DFT results

Calculations on the (11-20) NaNCO surface (R3m, No. 160) (slab thickness = 8.6 Å) with r²SCAN+rVV10 yield an electron affinity χ of 1.33 eV. Calculations on Hf2VC3 (Immm, No. 71) with DFT (PBE) (remark: doubtful: it includes the strain energy of another functional's geometry) yield a formation energy per atom of -0.72 eV atom⁻¹. Calculations on In at the Mg position (site 2 of 2) in Mg6AlSn (P-6m2, No. 187) (on 1 of 18 sublattice sites) with DFT (PBE) yield a mean density of states in a window of roughly ±0.4 eV centred on EF of 0.426 states/eV per atom. With DFT (r2SCAN), we obtain for LaPd2Sb2 (P4/nmm) an a-axis lattice constant of 4.696 Å and a unit-cell parameter c of 10.42 Å. Measurements on it find a = 4.568, c = 10.266 Å (polycrystal). Calculations on a neutral P interstitial in Ga4P3As (Amm2) (32-atom cell, from the pure elements) with DFT (PBEsol) (remark: doubtful: it includes the strain energy of another functional's geometry) yield a ΔEf of 3.23 eV. Calculations on a neutral Zr-on-Hf antisite in Ba2HfZrO6 (Fm-3m) (40-atom cell, from the pure elements) with DFT (PBE) (remark: doubtful: it includes the strain energy of another functional's geometry) yield a ΔEf of 0.44 eV. Calculations on a neutral missing Te atom (next to 3 Sb) in a sheet of SnScSbTe4 (28-atom supercell) with DFT (LDA) yield a thickness between the outermost atoms of 10.57 Å, an average outward displacement of the defect's nearest neighbors of -0.160 Å and a largest host-atom relaxation distance of 0.173 Å. With SCAN, we obtain for the (100) ordered In0.8Ga0.2As surface (Imm2, No. 44) (slab thickness = 8.6 Å) an E_vac − E_VBM of 5.11 eV. Calculations on the (11-20) Sc3C2F surface (P-3m1, No. 164) (slab thickness = 5.0 Å) with DFT (PBEsol) yield an electron affinity χ of 3.21 eV. Calculations on neutral antisite Se on the S sublattice (site 3 of 3) in a sheet of ordered PtSe0.25S1.75 (36-atom supercell) with DFT (PBEsol) (remark: doubtful) yield an electron affinity χ of 4.76 eV. With DFT (PBEsol), we obtain for BiSbSeTe2 (Cm) a volume of 30.7 Å^3/atom. With DFT (PBE), we obtain for a neutral Si vacancy in epsilon-FeSi (P213) (32-atom cell) an average outward displacement of the defect's nearest neighbors of -0.035 Å and a largest host-atom relaxation distance of 0.092 Å.